DFT results

At the PBEsol level, GaAl3N4 (Pm) (Pm order with 42% unlike pairs) shows a volume of 11 Å³/atom.

At the PBEsol level, behierite (BTaO4) shows a theoretical smallest direct gap of 3.592 eV.

At the PBE level, ordered Mg0.25Zn0.75O (Pmm2) (under uniaxial strain of +1.6% in the [100] direction) shows a longest distance from Zn to its first shell of neighbours of 2.012 Å and a mean transverse strain of -0.574 %.

At the PBE level, a 2D sheet of ZrSn2S6 shows an energy of formation of -0.7 eV/atom.

According to PBEsol, HfNi2Si2 (I4/mmm) (biaxial ε_∥ = +1%, (001) plane) has a strain normal to the (001) plane of -1.064 %.

At the LDA level, Cd3HgS3Se (P3m1) shows a volume of 25 Å³/atom.

At the PBE level, In2AlGaMg2O8 (Pm) (+1% uniaxial strain along [001]) shows a lattice constant a of 5.795 Å, a lattice constant b of 3.337 Å, a lattice constant c of 8.798 Å, a density of 5.038 g/cm³, a mean distance to the nearest neighbour of 1.981 Å and a shortest distance from In to its first shell of neighbours of 2.205 Å.

At the PBE+D3(BJ) level, 1T-HfS2 (P-3m1) (+0.75% shear strain between [1-100] and [0001]) shows a lowest optical phonon at the zone centre (negative if imaginary) of 151.6 cm⁻¹, a mean electronic relative permittivity of 9.035 and a long-wavelength refractive index (mean over directions) of 3.006. Experimentally, unstrained HfS2 (P-3m1) has an electronic permittivity of 6.2 (in the basal plane, infrared reflectivity) and a refractive index of 2.49.

At the PBE level, Y2Sc2GaN5 (C2/m) shows an energy of formation of -1.6 eV/atom.

According to MACE-MPA-0 (machine-learned potential), CuMnP (P-62m) (remark: doubtful: it relaxed to a cell whose proportions differ from the given one's by over 8%) has a bulk modulus of 64 GPa.

According to PBEsol, Ca4Te3Se (Pm-3m) has a lattice constant a of 6.204 Å, a density of 4.325 g/cm³ and a mean distance to the nearest neighbour of 3.102 Å.

According to PBE, GaAlP2 (R3m) has a lattice constant a of 3.895 Å, a lattice constant c of 19.08 Å, a density of 3.154 g/cm³ and a mean distance to the nearest neighbour of 2.383 Å.

According to r2SCAN, SrPbZrTiO6 (P4mm) (remark: doubtful) has a hole mass (harmonic mean over directions) of 1.624 m_e.

According to PBEsol, ZrTi2MoN4 (P4/mmm) has a volume of 10 Å³/atom.

According to PET-OMAD-S (machine-learned potential), Pb2HfSnO6 (P4mm) (biaxial ε_∥ = -1%, (001) plane) has a volume of 14 Å³/atom.

According to PBE, vacancy-ordered double perovskite K2PtBr6 (Fm-3m) has a volume of 33 Å³/atom. Measurements on it find a volume of 30.80 Å³/atom (diffraction).

According to PBEsol, γ-Ge3N4 (Fd-3m) has a theoretical smallest direct gap of 2.148 eV.

According to r2SCAN, TiNbO4 (I-4m2) (+1.6% uniaxial strain along [110], other dimensions held) has a theoretical band gap of 0.0 eV.

According to PBEsol, ordered AlP0.5As0.5 (R3m) (under uniaxial strain of -1.5% in the [0001] direction) has a volume of 21 Å³/atom.

According to PBE, Pt3Cd3In2 (Pmm2) has a lattice constant a of 4.840 Å, a lattice constant b of 6.136 Å, a lattice constant c of 5.104 Å, a density of 12.62 g/cm³, a mean distance to the nearest neighbour of 2.855 Å and a shortest distance from Cd to its first shell of neighbours of 2.876 Å.

According to HSEsol, w-AlN has a theoretical band gap of 5.5 eV. In the lab, it shows a band gap of 6.0 eV (hexagonal).

According to r2SCAN, Ta2NbBiO10 (Pm) has a theoretical band gap of 0.0 eV.

At the r2SCAN level, LaYLu2O6 (Pm) (under uniaxial strain of +1% in the [100] direction) shows a hole mass (harmonic mean over directions) of 1.171 m_e, an energy relative to the unstrained cell of 0.410 meV/atom and a uniaxial stress, positive in tension of 1.278 GPa.

At the PBE level, Cs2Au2I3Cl3 (Fmm2) (uniaxial strain ∥ [001]: +2.4%, transverse dimensions constant) shows a mean distance to the nearest neighbour of 2.792 Å, a shortest distance from Au to its first shell of neighbours of 2.318 Å and a longest distance from Au to its first shell of neighbours of 2.718 Å.

According to HSE06@PBE, Al4GaP4Sb (Cm) (biaxial ε_∥ = -4.5%, (001) plane) has a theoretical band gap of 0.7 eV.

According to PBE, ScAlO3 (R32) (-1.2% uniaxial strain along [0001]) has a lattice constant a of 5.123 Å, a lattice constant c of 13.56 Å, a density of 3.878 g/cm³, a mean distance to the nearest neighbour of 1.971 Å, a shortest distance from Sc to its first shell of neighbours of 2.025 Å and a longest distance from Sc to its first shell of neighbours of 2.213 Å. As measured, unstrained ScAlO3 (perovskite, Pnma) has a density of 4.28 g/cm³.

At the LDA level, InAlPAs (R3m) shows a lattice constant a of 4.048 Å, a lattice constant c of 19.95 Å, a density of 4.359 g/cm³ and a mean distance to the nearest neighbour of 2.455 Å.

According to LAK, LiCoAs (P4/nmm) has a density of states within about 0.2 eV of the Fermi level of 0.552 states/eV per atom.

At the r2SCAN level, HfZrMo4N6 (P312) shows an energy of formation of -0.8 eV/atom.

At the LDA level, Ge3Pb5C5Sn3 (P3m1) shows a density of states within about 0.4 eV of the Fermi level of 0.313 states/eV per atom.

According to MACE-MPA-0 (machine-learned potential), alpha-CsCl (Pm-3m) (at 2 GPa) has a volume of 34 Å³/atom. Measurements on CsCl (Pm-3m) at ambient pressure find a volume of 34.84 Å³/atom (diffraction).

According to PET-MAD-S 1.6 (machine-learned potential), monoclinic WO3 (P2_1/c) has a volume of 14 Å³/atom. Experiment gives it a volume of 13.24 Å³/atom (diffraction).